Simulation summary

CuReO$_4$ (space group I-4); GGA-PBEsol; theoretical smallest direct gap: 1.885 eV
SnTiS$_2$Se$_2$ (space group P3m1), at p = 6 GPa; TPSSh; theoretical smallest direct gap: 0.507 eV
SO$_3$ (space group P2$_1$/c); HSE06+D3(BJ); theoretical smallest direct gap: 7.851 eV
Mg2Cd3Te5 (space group I-4m2), +1.6% uniaxial strain along [100]; HSE06; theoretical smallest direct gap: 2.083 eV [expt.: Cd0.6Mg0.4Te (alloy, F-43m): band gap = 2.35 eV (film, 5 K)]
NaTaOCl$_4$ (space group C2), -2.4% equibiaxial strain in (100), other strain components zero; HSE06+D3(BJ); theoretical smallest direct gap: 4.072 eV; total energy per atom referenced to zero strain: 11.07 meV/atom; mean in-plane normal stress in the tension-positive convention: -4.056 GPa
WTe$_2$ (space group R3m), +3% isotropic strain within the (0001) plane; rev-vdW-DF2; theoretical smallest direct gap: 0.792 eV
TiSiO$_4$ (space group C222$_1$), with the lattice vectors of SnSiO$_4$; HSE06; theoretical smallest direct gap: 6.287 eV
Pb$_4$S$_2$SeTe (space group I-4m2); r²SCAN; theoretical smallest direct gap: 0.429 eV
Li$_3$Ta$_2$NbO$_9$ (space group Cmmm); HSE06; theoretical smallest direct gap: 3.834 eV
Ga$_2$SSe$_2$ (space group Imm2); MN12-SX; theoretical smallest direct gap: 2.487 eV
GaAl$_3$As$_2$P$_2$ (space group P3m1); HSE03; theoretical smallest direct gap: 2.100 eV
La$_2$O$_2$ClBr (space group P4mm); GGA-PBEsol; theoretical smallest direct gap: 3.791 eV
BaIn$_2$O$_4$ (space group I4$_1$/amd), with the lattice vectors of BaAu$_2$O$_4$; HISS+SOC; theoretical smallest direct gap: 4.167 eV [expt.: unstrained BaIn2O4 (monoclinic, P21/c): band gap = 2.8 eV (powder, diffuse reflectance)]
paratellurite (TeO$_2$), -1.2% uniaxial strain parallel to [100]; HSE06; theoretical smallest direct gap: 4.226 eV [expt.: unstrained TeO2 (alpha-TeO2 (paratellurite), P41212): smallest direct gap = 3.79 eV (powder, diffuse reflectance spectroscopy)]
Ag$_2$CaPbCl$_6$ (space group R3); HSE06; theoretical smallest direct gap: 4.453 eV
CsCd$_4$As$_3$ (space group P4/mmm); PBE0; theoretical smallest direct gap: 1.312 eV